Computed values

Experiment gives NaTaO3 (orthorhombic perovskite, Pnma) a formation enthalpy of -1378 kJ/mol, or -2.856 eV/atom (powder, 298 K, oxide melt solution calorimetry with thermochemical cycle). PBE predicts that tetragonal perovskite sodium tantalum oxide (remark: doubtful: it includes the strain energy of another functional's geometry) has a ΔEf of -2.72 eV atom⁻¹.

HSE06@PBE gives a (100)-oriented orthorhombic BaSrO4 surface (Pmn2_1) (10.1 Å slab) a calculated bandgap of 3.95 eV.

vdW-DF-cx gives a neutral missing oxygen atom (VO) (site 1 of 6) in tetragonal Pb3ZrTi2O9 (P4mm) (supercell size: 30 atoms, reference: pure elements) (remark: doubtful: it includes the strain energy of another functional's geometry) a formation enthalpy of 5.65 eV.

PBE gives KNaTaNbO6 (Pmmm) (remark: doubtful) an electron effective mass m* of 0.41 m_0.

WC predicts that a neutral niobium antisite on the tantalum site (NbTa) in trigonal TaNbC (P3m1) (27-site supercell) has a near-Fermi-level density of states (DOS, window half-width ≈ 0.4 eV) of 0.390 states/eV per atom.

PBEsol predicts that orthorhombic Ga3As2Sb (Imm2) (remark: doubtful: the gap is so narrow that the bands may be crossed or inverted) has a calculated bandgap of 0.07 eV.

Measurements on bulk Ga2O3 (β, C2/m) find an optical gap of 4.7 eV (single crystal, (100) face, UV transmission). WC predicts that a (100)-oriented beta-gallia surface (C2/m) (12.1 Å slab) has a calculated bandgap of 1.91 eV.

PET-OMat-S+D3(BJ) (machine-learned potential) gives a nanosheet of orthorhombic WMoSe2Te2 (Pmn2_1) (2-layer stack) an energy of cleavage of 0.52 J/m².

PBE+D3(BJ) predicts that Br substituting for S (next to 3 Ti) in TiSnS4 (P-3m1) (under -1.2% of biaxial strain in the (0001) plane, 1 in 16) (remark: doubtful) has a total magnetic moment per cell of 0.111 Bohr magnetons and a highest spin moment of any atom of 0.026 Bohr magnetons.

As measured, SrSb2O6 (P-31m) has a volume of 14.35 Å³/atom (294 K, diffraction). BLYP+D4 predicts that rosiaite-type strontium metaantimonate has a volume of 14.7 A^3/atom.

MACE-MPA-0 (machine-learned potential) predicts that the (110) surface of NbVO4 (I41md) (9.4 Å film) has a surface energy of 0.90 J/m².

LDA gives monoclinic TaSnSe4 (P2/m) a lowest zone-center optical phonon frequency (negative if imaginary) of -65.76 cm⁻¹.

optB88-vdW predicts that WMo4C5 (Amm2) has a near-Fermi-level density of states (DOS, window half-width ≈ 0.4 eV) of 0.205 states/eV per atom.

PBEsol gives a neutral As vacancy (4-fold site) in RbZn4As3 (P4/mmm) (32-atom cell, from the pure elements) a formation enthalpy of 1.89 eV.

HSE06@PBE gives a (001)-oriented orthorhombic Li9Bi2Sb surface (Immm) (14.0 Å slab) an ionization energy of 4.11 eV.

PBEsol gives tetragonal TiNbN2 (P4/mmm) a near-Fermi-level density of states (DOS, window half-width ≈ 0.4 eV) of 0.444 states/eV per atom.

PBE gives a neutral Rh-on-B antisite in LaRh3B2 (P6/mmm) (36-atom cell) a near-Fermi-level density of states (DOS, window half-width ≈ 0.4 eV) of 0.437 states/eV per atom.

PBEsol predicts that a neutral missing rhodium atom (VRh) (site 2 of 2) in rhombohedral Rh5PtB6 (R32) (24-site supercell) has a near-Fermi-level density of states (DOS, window half-width ≈ 0.4 eV) of 0.291 states/eV per atom.

rev-vdW-DF2 gives a (001)-oriented monoclinic W3Mo2 surface (C2/m) (10.0 Å slab) a near-Fermi-level density of states (DOS, window half-width ≈ 0.2 eV) of 0.699 states/eV per atom.

PBEsol gives SnSi4C3Ge2 (I-4m2) a near-Fermi-level density of states (DOS, window half-width ≈ 0.2 eV) of 0.144 states/eV per atom.

PET-OMAD-S (machine-learned potential) gives ZrTiO4 (C2/m) a volume of 12.7 A^3/atom.

LDA gives the (11-20) surface of NiPt (R-3m) (5.3 Å film) a surface energy of 2.59 J/m².

r2SCAN gives SnGe2Si3N8 (Pm) a mean separation ⟨d⟩ between tin and its 4 closest neighbors of 1.971 Å and a mean separation ⟨d⟩ between germanium and its 4 closest neighbors of 1.839 Å.

rev-vdW-DF2 gives rhombohedral Cu2ReBr6 (R-3) a volume of 25.4 A^3/atom.